Computed values

According to r²SCAN+D3(BJ), InBiSe (P2_1/m) has a crystal density of 6.725 g/cm^3, a mean nearest-neighbour distance of 2.735 Å, a lattice parameter along the a axis of 6.447 Å, a b of 4.152 Å, a unit-cell edge length c of 7.910 Å and a cell angle beta (conventional cell) of 110.0 °.
According to RPA@r²SCAN, MgCu2Se2 (P-3m1) has a ΔEf of -0.7 eV per atom.
According to DFT-r2SCAN, AuBSe2 (I-42d) has a ΔEf of 0.0 eV per atom.
At the HSEsol level, Ir2PtNiAl2 (P4mm) shows a calculated band-gap energy of 0.0 eV.
At the DFT-r2SCAN level, 4H-silicon carbide (-1.5% biaxial strain in the (11-20) plane, other dimensions held) shows a mean nearest-neighbour distance of 1.861 Å, a shortest center-to-vertex distance in the Si coordination polyhedron of 1.860 Å and a maximum distance from Si to its first-shell neighbors of 1.871 Å.
According to r²SCAN+rVV10, TaRh (P4/mmm) has a V/N of 15 Å^3/atom.
At the PET-OMAD-S (machine-learned potential) level, LaAg2In2 (Fmmm) (remark: doubtful: it relaxed to a cell whose proportions differ from the given one's by over 8%) shows a maximum phonon frequency at Γ (simulation cell) of 188.0 cm-1.
At the MACE-MPA-0 (machine-learned potential) level, LiSb3O4Cl2 (Amm2) shows a frequency of the lowest Γ-point optical mode (negative values denote imaginary frequencies) of 59.98 cm-1.
At the rev-vdW-DF2 level, ZnHgSeTe (P3m1) (+1.5% biaxial strain in the (001) plane) shows a mean in-plane stress σ∥ (positive = tensile) of 1.092 GPa.
At the AM05 level, monoclinic hafnium oxide (at 6 GPa) shows a calculated minimum direct band gap of 4.244 eV. Experimentally, HfO2 (monoclinic, P21/c) at ambient pressure has a smallest direct gap of 5.61 eV (powder, 300 K, diffuse reflectance).
At the DFT-HSE06 level, Cd2Mg2SSe3 (Amm2) shows a crystal density of 4.217 g/cm^3, a mean nearest-neighbour distance of 2.545 Å, a lattice parameter along the a axis of 4.230 Å, a b of 8.481 Å, a unit-cell edge length c of 11.91 Å and an average of the 4 shortest interatomic distances from the Mg site of 2.551 Å.
According to DFT-r2SCAN, CaYPt2 (P4/mmm) (-1.5% uniaxial strain along [001]) has an average lateral strain of 0.410 %.